{"compound": "Ag1 Cu5 Sn2", "space_group": "Amm2", "method": "r2SCAN", "volume [Å^3/atom]": 14.9}
{"compound": "Na1 S2 Y1", "space_group": "R-3m", "experimental value": "volume = 22.49 Å³/atom (302 K, diffraction)", "method": "r2SCAN", "volume [Å^3/atom]": 22.7}
{"compound": "Al1 Ge1 V6", "space_group": "Pm-3", "method": "PBEsol", "density of states within about 0.2 eV of the Fermi energy [states/eV per atom]": 1.735, "spin polarisation in the vicinity of the Fermi level [%]": -2.10, "highest spin magnetic moment among all atomic sites [μB]": 0.064}
{"compound": "FeNi2Ag", "space_group": "R-3m", "method": "LDA", "remark": "doubtful: it includes the strain energy of another functional's geometry", "ΔE_f [eV/atom]": 0.21}
{"compound": "Al1 Hf1 Rh4 Zn2", "space_group": "P4/mmm", "method": "PET-MAD-S 1.6 (machine-learned potential)", "bulk modulus B_0 [GPa]": 182}
{"compound": "Hf1 Pt1 S6 Zr1", "space_group": "P3m1", "method": "r²SCAN+D3(BJ)", "lowest optical phonon frequency at Γ (imaginary shown as negative) [cm⁻¹]": 23.00}
{"compound": "Au4 Ga1 Mg4 Sn3", "space_group": "P-43m", "method": "PBEsol", "ΔE_f [eV/atom]": -0.45}
{"compound": "CsErS2", "space_group": "R-3m", "system": "+2.4% biaxial strain in the (0001) plane, other dimensions held", "method": "PBEsol", "lowest optical phonon frequency at Γ (imaginary shown as negative) [cm⁻¹]": 52.19}
{"compound": "cubic Cs2HfBr6", "method": "PBEsol", "remark": "without LO-TO splitting", "maximum zone-center phonon frequency (no LO-TO splitting) [cm⁻¹]": 198}
{"compound": "Ca4AsSbO", "space_group": "I4mm", "system": "-0.8% biaxial strain in the (100) plane", "method": "LDA", "remark": "without LO-TO splitting", "maximum zone-center phonon frequency (no LO-TO splitting) [cm⁻¹]": 426}
{"compound": "Bi4 Ge1 Sn1 Zn2", "space_group": "I-4", "method": "PBEsol", "density of states within about 0.2 eV of the Fermi energy [states/eV per atom]": 0.122}
{"compound": "Al3 B4 N7", "space_group": "R3m", "system": "at 5 GPa", "method": "PBEsol", "computed E_g [eV]": 2.85}